Simulation summary

Compound	Space group	Functional	Remark	ΔEf [eV atom⁻¹]	observed
Heusler SnTiRu2	Fm-3m	LAK	-	-0.63	-
InP	-	DFT (PBEsol)	-	-0.21	formation enthalpy -0.39 eV/atom (298 K, thermochemical tables)
InVO4	Cmcm	rev-vdW-DF2	-	-2.17	-
B3 BeTe	-	revPBE	-	-0.37	-
HgSO4	Pmn21	HSE06+D3	-	-1.12	formation enthalpy -707.5 kJ/mol (298 K)
cubic SnCs2Br6	-	LAK	-	-1.41	-
Bi3TeO9B	P6_3	vdW-DF3-opt2	-	-1.59	-
lawsonite (CaAl2Si2O7(OH)2·H2O)	Cmcm	r2SCAN meta-GGA	-	-2.57	formation enthalpy -4858.5 kJ/mol for CaAl2Si2O8(H2O)2 (lawsonite)
β-SeCl4	-	HSE06+D3	-	-0.44	formation enthalpy -183.3 kJ/mol (298 K)
Li2MoO6Te	P2_1/c	HSE06+D3	-	-1.81	-
red bronze KMo3O9	C2/m	r2SCAN meta-GGA	-	-2.15	-
L12 Pd3La	Pm-3m	MS2	-	-0.76	-
Pb2Nb2O3(SeO3)4	C2/c	PBE0	-	-1.49	-
L12 In3Tm	-	vdW-DF2	-	-0.20	-
RbAuCl4	C2/c	r²SCAN+D4	-	-1.17	formation enthalpy -1.06 eV/atom (isoperibol solution calorimetry)
pyrite-type RuO2	-	rVV10	-	-1.20	RuO2 (P42/mnm): formation enthalpy -72 kcal/mol, or -1.04 eV/atom (298 K)
C14 Al2Zr	-	PBE0	-	-0.64	formation enthalpy -162 kJ/mol (Knudsen effusion)
Sn2SrSe4	Fdd2	PBE+D3	it relaxed far from the starting structure	-0.84	-
layered perovskite RuSr2O4	-	r²SCANh	-	-2.36	-
Nb3Se5Cl7	P2_1/m	LAK	-	-1.27	-
Mo3Zn2O8	P6_3mc	r²SCAN+U	-	-1.85	-
C15 LaRh2	Fd-3m	r²SCANh	-	-0.81	-
NiSc	Pm-3m	PBE+D3	-	-0.53	formation enthalpy -89.3 kJ/mol (give or take 0.024, by direct synthesis calorimetry)
RhCeAs	Pnma	r2SCAN meta-GGA	-	-1.26	-